Relaxed structures from a DFT study of As on O's site in WO3 (P21/c)

They can include metastable forms and reference structures, such as a clean host or a free molecule. Learned potentials proposed many of the starting structures, and made any amorphous part.

A periodic cell (AsO47W16, charge +6, net moment 1 μB), relaxed in HSE06 with forces of up to 0.18 eV/Å left:
64
Lattice="0 -10.3897 0 10.5708 0 0.0118 5.0934 -5.1948 7.7434" pbc="T T T"
O 1.227 -3.572 0.047
O 6.588 -3.527 0.033
O 3.799 -6.688 0.112
O 4.122 -1.715 0.106
O 9.24 -1.407 0.135
O 2.441 -10.551 1.559
W 1.47 -9.108 1.559
W 9.22 -6.621 1.603
O 5.012 -10.196 1.706
W 6.335 -8.956 1.706
O 7.759 -5.351 1.718
O 5.043 -4.992 1.732
O 7.673 -10.472 1.832
O 10.299 -5.062 1.791
W 6.526 -4.025 1.758
W 11.643 -3.764 1.766
O 10.308 -9.941 1.871
O 2.402 -5.249 1.887
W 8.975 -11.683 1.984
O 5.333 -7.515 2.098
O 2.734 -2.696 2.148
W 3.986 -1.429 2.115
O 2.69 -7.934 2.25
O 8.031 -7.882 2.168
W 3.731 -6.374 2.247
O 8.015 -2.732 2.249
O 10.643 -2.305 2.183
O 5.44 -2.431 2.277
O 10.586 -7.609 2.429
As 9.91 -9.263 3.533
O 6.569 -4.254 3.793
O 3.829 -11.3 3.867
O 9.3 -10.951 3.855
O 6.401 -9.222 3.856
O 11.694 -4.048 3.875
O 11.607 -9.449 3.973
O 3.855 -6.167 3.975
O 10.141 -7.982 5.372
O 5.051 -13.162 5.455
O 7.698 -12.803 5.455
W 6.726 -3.891 5.492
W 11.679 -14.071 5.574
O 12.922 -12.767 5.589
W 6.417 -8.878 5.558
O 7.632 -7.539 5.576
O 10.21 -13.033 5.66
W 4.036 -11.738 5.663
O 4.909 -7.877 5.715
O 12.893 -7.582 5.691
W 11.954 -9.055 5.861
O 8.027 -5.093 5.915
O 5.276 -10.528 5.986
O 7.831 -10.179 6.025
O 13.234 -10.217 6.039
O 10.57 -5.382 5.977
O 5.333 -5.255 6.05
O 13.187 -4.979 6.034
W 14.435 -6.24 6.062
W 9.074 -11.484 6.181
O 10.529 -10.437 6.226
W 9.249 -6.552 6.157
O 6.489 -13.901 7.628
O 14.423 -12.142 7.65
O 11.635 -13.969 7.733

A periodic cell (AsO47W16, charge +5), relaxed in HSE06 with forces of up to 0.16 eV/Å left:
64
Lattice="0 -10.3897 0 10.5708 0 0.0118 5.0934 -5.1948 7.7434" pbc="T T T"
O 1.378 -3.579 0.006
O 3.763 -6.707 0.118
O 6.647 -3.549 0.056
O 9.185 -1.41 0.119
O 4.001 -1.643 0.169
W 1.409 -9.082 1.626
W 9.228 -6.632 1.565
O 10.287 -4.988 1.645
O 2.417 -10.512 1.684
O 5.041 -10.213 1.678
W 6.379 -9.022 1.677
O 5.049 -5.013 1.703
W 1.117 -3.833 1.698
O 7.782 -5.327 1.795
W 6.524 -4.04 1.769
O 7.729 -10.455 1.887
O 10.276 -9.939 1.927
O 2.422 -5.263 1.906
W 9.03 -1.357 2.022
O 8.03 -7.848 2.105
O 5.34 -7.553 2.065
O 10.678 -2.307 2.064
W 3.961 -11.821 2.151
O 10.659 -7.49 2.233
O 2.735 -2.697 2.227
O 2.687 -7.929 2.316
W 3.778 -6.433 2.255
O 8.02 -2.747 2.282
O 5.426 -2.43 2.276
As 9.721 -9.393 3.615
O 6.416 -9.204 3.842
O 6.52 -4.244 3.815
O 11.616 -4.069 3.832
O 3.852 -11.226 3.882
O 9.359 -11.168 3.862
O 11.524 -9.41 4.015
O 3.926 -6.18 3.972
W 11.692 -14.084 5.532
O 5.027 -13.128 5.473
O 7.667 -12.8 5.483
O 12.921 -12.791 5.503
W 6.48 -8.865 5.541
O 7.706 -7.528 5.506
W 6.687 -3.883 5.516
O 12.959 -7.627 5.64
O 10.203 -13.065 5.694
W 4.033 -11.679 5.674
O 4.984 -7.854 5.739
O 10.245 -7.938 5.684
W 11.944 -9.046 5.836
O 7.877 -10.185 5.948
O 7.984 -5.074 5.934
O 5.294 -10.494 5.995
O 10.544 -5.335 6.014
O 13.165 -5.011 5.969
O 13.205 -10.262 6.066
W 14.434 -6.256 6.075
O 5.303 -5.232 6.094
W 9.092 -11.531 6.184
O 10.529 -10.474 6.246
W 9.249 -6.526 6.212
O 14.367 -12.152 7.606
O 11.69 -14.002 7.712
O 6.465 -13.925 7.682

A periodic cell (AsO47W16, charge +7), relaxed in DD-RSH-CAM with forces of up to 0.29 eV/Å left:
64
Lattice="0 -10.3897 0 10.5708 0 0.0118 5.0934 -5.1948 7.7434" pbc="T T T"
O 6.733 -3.799 0.047
O 6.639 -8.729 0.122
O 3.867 -6.638 0.148
O 1.177 -3.571 0.09
O 9.256 -1.375 0.164
O 2.509 -10.579 1.624
W 1.516 -9.162 1.585
W 9.336 -6.425 1.645
O 5.059 -10.172 1.748
O 7.594 -10.561 1.779
O 10.304 -9.854 1.788
W 6.447 -8.912 1.817
O 10.4 -5.064 1.795
O 5.136 -5.032 1.825
W 6.598 -4.049 1.756
W 1.245 -3.569 1.793
O 2.457 -5.213 1.939
W 8.974 -11.615 1.98
O 7.79 -5.508 1.969
O 2.814 -2.657 2.039
W 4.149 -11.737 2.061
O 5.524 -2.447 2.106
O 2.717 -7.914 2.182
O 5.412 -7.53 2.167
O 8.09 -2.736 2.228
O 10.68 -2.26 2.221
W 3.735 -6.354 2.281
O 8.329 -8.131 2.53
O 10.606 -7.584 2.457
As 9.775 -8.974 3.35
O 9.178 -10.586 3.743
O 3.964 -11.501 3.833
O 11.518 -9.371 3.847
O 6.566 -4.157 3.848
O 6.346 -9.263 3.932
O 11.716 -3.971 3.895
O 3.802 -6.237 4.002
O 9.849 -8.011 4.934
O 7.768 -12.874 5.541
W 6.711 -3.897 5.537
W 11.655 -14.106 5.591
O 5.089 -13.172 5.593
W 6.299 -8.923 5.624
O 10.278 -12.991 5.727
O 12.971 -12.852 5.668
W 4.009 -11.814 5.691
W 11.908 -9.167 5.68
O 7.509 -7.625 5.722
O 12.752 -7.64 5.745
O 13.189 -10.277 5.769
O 4.803 -7.923 5.755
O 10.488 -5.415 5.828
O 7.953 -5.196 5.904
O 5.178 -10.547 6.024
W 9.165 -6.576 6.043
O 5.243 -5.275 6.007
O 7.73 -10.272 6.095
W 14.381 -6.271 6.076
O 13.096 -5.058 6.05
W 9.026 -11.463 6.229
O 10.439 -10.336 6.167
O 6.543 -14.003 7.653
O 14.373 -12.008 7.71
O 9.3 -6.921 7.723

A periodic cell (AsO47W16, charge +6, net moment 1 μB), relaxed in DD-RSH-CAM with forces of up to 0.10 eV/Å left:
64
Lattice="0 -10.3897 0 10.5708 0 0.0118 5.0934 -5.1948 7.7434" pbc="T T T"
O 3.777 -6.641 0.11
O 1.199 -3.656 0.059
O 6.595 -3.57 0.05
O 4.152 -1.644 0.129
O 9.228 -1.372 0.108
W 1.494 -9.106 1.533
O 2.5 -10.501 1.581
W 9.204 -6.616 1.612
W 6.321 -8.974 1.705
O 7.726 -10.419 1.841
O 5.06 -10.248 1.789
O 7.822 -5.294 1.752
O 5.102 -5.055 1.753
W 6.537 -4.034 1.773
W 11.63 -3.781 1.769
O 10.379 -9.994 1.865
O 2.459 -5.198 1.934
O 10.357 -5.126 1.859
W 8.967 -1.288 1.923
O 7.964 -7.818 2.08
O 5.27 -7.573 2.051
O 2.689 -2.657 2.09
O 10.591 -2.356 2.135
W 3.978 -1.454 2.12
O 2.624 -7.868 2.212
W 3.739 -6.365 2.243
O 7.961 -2.675 2.206
O 5.388 -2.493 2.265
O 10.504 -7.687 2.441
As 9.953 -9.33 3.487
O 9.331 -10.976 3.809
O 6.565 -4.21 3.787
O 3.788 -11.377 3.873
O 6.425 -9.14 3.863
O 11.697 -3.977 3.889
O 11.6 -9.432 3.994
O 3.87 -6.218 3.964
O 5.097 -13.105 5.491
O 7.744 -12.849 5.479
O 10.21 -7.907 5.467
W 6.738 -3.899 5.487
W 11.669 -14.054 5.584
W 6.426 -8.867 5.561
O 10.253 -12.973 5.687
O 12.963 -12.817 5.671
W 4.033 -11.736 5.668
O 4.958 -7.833 5.744
O 7.678 -7.591 5.664
O 12.937 -7.633 5.716
O 5.216 -10.475 5.93
W 11.947 -9.057 5.884
O 7.98 -5.138 5.857
O 13.17 -10.263 6.033
O 7.779 -10.237 5.976
W 14.43 -6.231 6.023
O 10.525 -5.309 5.963
O 5.282 -5.207 6.011
O 13.153 -5.027 5.982
W 9.056 -11.476 6.186
O 10.461 -10.384 6.205
W 9.277 -6.54 6.177
O 6.507 -13.94 7.609
O 11.6 -14.034 7.741
O 14.463 -12.08 7.67

A periodic cell (AsO47W16, charge +6, atomic moments summing to 0.8 μB), relaxed in r2SCAN with forces of up to 0.26 eV/Å left:
64
Lattice="0 -10.3897 0 10.5708 0 0.0118 5.0934 -5.1948 7.7434" pbc="T T T"
O 1.209 -3.506 0.033
O 6.578 -3.469 0.04
O 3.801 -6.759 0.116
O 4.143 -1.774 0.125
O 9.252 -1.47 0.126
O 2.422 -10.59 1.495
W 1.478 -9.118 1.544
W 9.223 -6.629 1.599
O 7.723 -5.376 1.647
O 4.98 -10.171 1.687
W 6.323 -8.947 1.703
O 4.997 -4.964 1.7
O 7.649 -10.492 1.778
O 2.356 -5.287 1.825
O 10.253 -5.015 1.752
W 6.515 -4.028 1.773
W 11.625 -3.747 1.763
O 10.301 -9.924 1.859
W 8.968 -11.682 1.961
O 5.348 -7.491 2.143
W 3.983 -1.43 2.131
O 8.036 -7.898 2.152
W 3.714 -6.37 2.232
O 2.755 -2.729 2.184
O 10.67 -2.27 2.234
O 2.704 -7.966 2.292
O 8.037 -2.761 2.268
O 5.462 -2.407 2.341
O 10.59 -7.563 2.459
As 9.914 -9.259 3.57
O 6.443 -9.253 3.847
O 6.576 -4.323 3.791
O 3.801 -11.242 3.874
O 9.271 -10.937 3.867
O 11.718 -4.101 3.866
O 11.62 -9.49 3.995
O 3.828 -6.099 3.972
O 5.02 -13.185 5.389
O 7.665 -12.767 5.41
O 10.128 -8.014 5.384
W 6.73 -3.89 5.5
W 11.675 -14.074 5.572
O 10.178 -13.058 5.6
O 12.893 -12.732 5.571
W 6.425 -8.873 5.555
O 7.614 -7.495 5.561
W 4.04 -11.739 5.668
O 4.887 -7.901 5.658
O 12.878 -7.552 5.656
W 11.973 -9.057 5.887
O 5.326 -10.557 5.987
W 14.435 -6.237 6.039
O 10.611 -5.408 6.011
O 8.067 -5.044 5.961
O 13.284 -10.189 6.118
O 7.869 -10.142 6.079
O 5.362 -5.279 6.076
O 13.214 -4.939 6.09
W 9.077 -11.491 6.181
W 9.257 -6.559 6.17
O 10.564 -10.476 6.269
O 6.489 -13.848 7.614
O 14.471 -12.211 7.649
O 11.598 -13.914 7.718
